Simulation summary

ZnMgO₂ (No. 166) (-2% [0001] uniaxial strain) was studied in GGA-PBEsol, where its calculated band-gap energy equals 2.6 eV. Measurements on ZnMgO2 (alloy, P63mc) find a band gap of 4.5 eV (film).
K3Na2Cl5 (Immm) (-0.5% uniaxial strain along [010]) was studied in HSE06@PBE, where its calculated band-gap energy equals 6.4 eV.
zincblende aluminum phosphide (No. 216) (-3% (110) biaxial strain) was studied in HSE06@PBE, where its calculated band-gap energy equals 1.9 eV. When unstrained AlP (F-43m) is measured, the band gap is 2.45 eV (300 K, indirect absorption edge).
Within GW (G₀W₀@PBE), wurtzite GaAs (P63mc) is found to have a calculated band-gap energy of 0.9 eV. In experiments on GaAs (phase not stated), the band gap is 1.4 eV (n+ layer, rounded value).
Within DFT-LDA, Cu₂SeBr₂ (No. 47) is found to have a calculated band-gap energy of 0.0 eV.
A 2D sheet of BiSb₃S₆ was studied in HSE06@PBE, where its calculated band-gap energy equals 1.4 eV.
KO3Cl (R3m) (on the lattice of KO3Br) was studied in GW (G₀W₀@PBE), where its calculated band-gap energy equals 8.4 eV. Experimentally, unstrained KO3Cl (P21/m) has a band gap of 8.0 eV (reflection and photoemission yield spectra).
Within PW91, PbCdF4 (P4/mmm) (+1.5% uniaxial strain along [110]) is found to have a calculated band-gap energy of 2.9 eV.
BaMn₂As₂ (barium manganese arsenide) (No. 139) (AFM, alternating (001) planes) was studied in GGA-PBE, where its calculated band-gap energy equals 0.0 eV. In the lab, BaMn2As2 (I4/mmm) shows a band gap of 0.86 eV (single crystal, infrared transmission).
Within GGA-PBE, ZrHfSe₄ (No. 119) (remark: doubtful: so small a gap may close between the k-points) is found to have a calculated band-gap energy of 0.1 eV.
Within r²SCAN, Al (aluminum) (No. 167) is found to have a calculated band-gap energy of 0.0 eV. As measured, Al (Fm-3m) has a band gap of 0 eV (a metal, no gap).
Al₂GaB₂N₅ (No. 160) (-1.2% [0001] uniaxial strain) was studied in GGA-PBE, where its calculated band-gap energy equals 3.0 eV.
RuBiO₃ (No. 221) was studied in PBEsol+U, where its calculated band-gap energy equals 0.0 eV.
NiRuGe₄ (No. 166) (ε = +2% along [112̄0], all other strain components zero) was studied in GGA-PBE, where its calculated band-gap energy equals 0.0 eV.
InOBr (Pmmn) (+4.5% uniaxial strain along [010], other dimensions held) was studied in vdW-DF-cx, where its calculated band-gap energy equals 1.8 eV.
Within HSE, HgCdTe₂ (No. 156) (at 4 GPa) is found to have a calculated band-gap energy of 0.6 eV.
β-tellurium trioxide (-3% (0001) biaxial strain) was studied in GW (G₀W₀@PBE), where its calculated band-gap energy equals 2.8 eV. Measurements on unstrained TeO3 (R-3c) find an optical gap of 3.1 eV (at an unstated temperature, by diffuse reflectance).
Within LDA+SOC, SnGe (No. 25) (ε = -3% along [010], all other strain components zero) is found to have a calculated band-gap energy of 0.0 eV.
orthorhombic molybdenum digermanide (-1.5% (001) biaxial strain) was studied in GGA-PBEsol, where its calculated band-gap energy equals 0.0 eV. When unstrained MoGe2 (phase not stated) is measured, the band gap is 0 eV (metallic, no gap).
Cr₂Se₃ (chromium(III) selenide) (No. 148) (+2.25% [0001] uniaxial strain) was studied in GGA-PBEsol, where its calculated band-gap energy equals 0.0 eV.
Within WC, CuNi₄Co₃ (No. 10) is found to have a calculated band-gap energy of 0.0 eV.
TiRuS₄ (No. 65) (at 5 GPa) was studied in GGA-PBEsol, where its calculated band-gap energy equals 0.0 eV.
Sc₂GeSb₂Se₇ (No. 164) (+0.75% (0001) biaxial strain) was studied in rev-vdW-DF2, where its calculated band-gap energy equals 0.4 eV.
GeSi₇ (No. 8) was studied in r²SCAN, where its calculated band-gap energy equals 0.8 eV.
Within PBE+D3(BJ), GeSi₂N₄ (No. 9) (-0.5% (010) biaxial strain) is found to have a calculated band-gap energy of 3.3 eV.
Within optB86b-vdW, low cristobalite (silica) (+3% (110) biaxial strain) is found to have a calculated band-gap energy of 5.6 eV. Measurements on unstrained SiO2 (phase not stated) find a band gap of 9.0 eV (indirect).
Within GW (G₀W₀@PBE), TeSe₅ (No. 5) is found to have a calculated band-gap energy of 1.3 eV.
ilmenite-type ZnSnO3 (R-3) (+0.5% biaxial strain in the (0001) plane) was studied in HSE06@PBE, where its calculated band-gap energy equals 3.2 eV. Experimentally, unstrained ZnSnO3 (R-3) has an optical gap of 3.7 eV (at an unstated temperature, by optical absorption).
Within GGA-PBEsol, AlCuPt₂ (No. 119) is found to have a calculated band-gap energy of 0.0 eV.
Ga₃InTe₂Se₂ (No. 156) was studied in PBE+D3(BJ) (remark: doubtful: the gap is so narrow that the bands may be crossed or inverted), where its calculated band-gap energy equals 0.0 eV.
tetragonal chromium monoboride (+6.75% shear, axes [110] and [001]) was studied in r²SCAN, where its calculated band-gap energy equals 0.0 eV. Experimentally, unstrained CrB (orthorhombic, Bf type, Cmcm) has a band gap of 0 eV (metallic, no gap).
PbSnO₃ (lead metastannate) (No. 99) was studied in GW (G₀W₀@PBEsol), where its calculated band-gap energy equals 2.1 eV. Experimentally, PbSnO3 (Fd-3m) has a band gap of 2.8 eV (powder, UV-vis diffuse reflectance).